Computed values

| Crystal | Symmetry | System | measured | Method | Remark | Result |
|---|---|---|---|---|---|---|
| tetragonal ordered Mg$_{0.25}$Cd$_{0.25}$Hg$_{0.5}$Se | I$\bar{4}$2m | - | - | PET-OMAD-S+D3(BJ) (machine-learned potential) | - | formation energy -0.47 eV per atom |
| orthorhombic ordered GeSe$_{0.5}$S$_{0.25}$Te$_{0.25}$ | Cmmm | - | - | LDA | - | shear modulus (Hill average) 51.59 GPa; Young's modulus (Hill average) 123.4 GPa; Poisson's ratio (Hill average) 0.196; longitudinal speed of sound in a polycrystal 4.814 km/s; transverse speed of sound in a polycrystal 2.959 km/s; elastic Debye temperature 350.1 K |
| orthorhombic MnAlF$_{5}$ | Immm | - | - | MACE-MPA-0 (machine-learned potential) | without LO-TO splitting | highest zone-center phonon frequency 625 cm⁻¹ |
| monoclinic ordered Hg$_{0.25}$Zn$_{0.75}$S$_{0.5}$Se$_{0.5}$ | Pm | +3% uniaxial strain along [100] | - | DD-PBE0+SOC | - | calculated smallest direct gap 1.591 eV |
| L12 MnPt$_{3}$ | Pm$\bar{3}$m | +1% biaxial strain in the (111) plane | unstrained MnPt3 (Pm-3m): saturation moment per atom 1.01 μB | PBEsol | - | net magnetic moment 1.05 μB per atom |
| tetragonal ZrNi$_{5}$As | P4/mmm | - | - | r2SCAN | - | calculated band gap 0.00 eV |
| trigonal ordered TaTe$_{1.5}$Se$_{0.5}$ | P$\bar{3}$m1 | - | - | HSEsol | - | calculated band gap 0.00 eV |
| tetragonal Mo$_{4}$CuGa | I422 | on the lattice of Ta4CuGa | - | PBEsol | - | density of states within about 0.2 eV of the Fermi level 0.714 states/eV per atom; Drude plasma energy (mean over directions) 2.593 eV; Drude plasma energy (in the basal plane) 2.399 eV; Drude plasma energy (along c) 2.943 eV; resistivity times mean free path, ρλ (mean over directions) 22.24 10⁻¹⁶ Ω m²; resistivity times mean free path, ρλ (in the basal plane) 24.57 10⁻¹⁶ Ω m² |
| hexagonal Ni$_{6}$AgSb | P$\bar{6}$m2 | on the lattice of Ni6InSb | - | HSE06 | - | density of states within about 0.2 eV of the Fermi level 0.199 states/eV per atom; spin polarisation near the Fermi level -4.38 %; largest spin moment on one atom 0.820 μB |
| hexagonal Zr$_{2}$Al | P$\bar{6}$2m | - | - | r²SCAN+rVV10 | - | volume 21.0 Å³ per atom |
| Li4SrAs2 | R-3m | - | - | BEEF-vdW | - | calculated smallest direct gap 1.512 eV |
| In8NP7 | P-4m2 | - | - | r²SCAN+D4 | - | formation energy -0.29 eV per atom |